Computed values

- B2 cesium chloride, (001) in-plane biaxial strain of +0.5%: PBE elastic strain energy 0.089 meV per atom, mean in-plane stress (negative in compression) 0.179 GPa
- YSc2AlN4 (Cm): PBE0 calculated direct band gap 3.141 eV
- TaNb3N4 (Pm): PET-OMat-S (machine-learned potential) E_form -0.77 eV per atom
- Ti3P2Se3 (P-62m): PET-OMAD-S (machine-learned potential) cell volume per atom 17.4 Å³ per atom
- Li2VOF3 (P41): r2SCAN magnetic moment per atom 0.29 μB per atom
- LiNiAl2 (Fm-3m): PBE density of states N(E) averaged over approximately EF ± 0.2 eV 0.255 states/eV per atom, mean Fermi velocity ⟨vF⟩ 9.169 10⁵ m/s
- Ga2CS (R3m): HSE06@PBE calculated band gap Eg 1.71 eV
- NbWS4 (P-6m2), (0001) in-plane biaxial strain of -1.6%: GFN1-xTB (tight binding) cell volume per atom 16.3 Å³ per atom
- Cd2MgSSe2 (I-4m2): PBE cell volume per atom 27.5 Å³ per atom
- TaW5N6 (C2/m): LDA cell volume per atom 9.9 Å³ per atom
- Pt5PdGe2Si (Amm2), +0.8% biaxial strain in the (001) plane: PBEsol density of states N(E) averaged over approximately EF ± 0.2 eV 0.213 states/eV per atom, elastic strain energy 1.054 meV per atom, mean in-plane stress (negative in compression) 1.371 GPa
- Pb2SeTe (P4mm), -1% uniaxial strain along [001]: r2SCAN elastic strain energy 0.786 meV per atom, applied uniaxial stress (σ > 0 for tension) -0.757 GPa
- Cd2HgZn3S6 (P3m1): r2SCAN ρ 5.006 g/cc, ⟨dNN⟩ 2.399 Å, a-axis length 3.970 Å, c 19.78 Å, ⟨d⟩ from the Cd site to its 4 NNs 2.512 Å
- Ba2O3 (I4_1md): PBE+D3 E_form -2.13 eV per atom
- SrH2 (Fm-3m): HSEsol calculated band gap Eg 1.46 eV
- rock-salt scandium phosphide (Fm-3m): LDA+SOC cell volume per atom 17.6 Å³ per atom [measured: volume = 18.74 Å³/atom (diffraction)]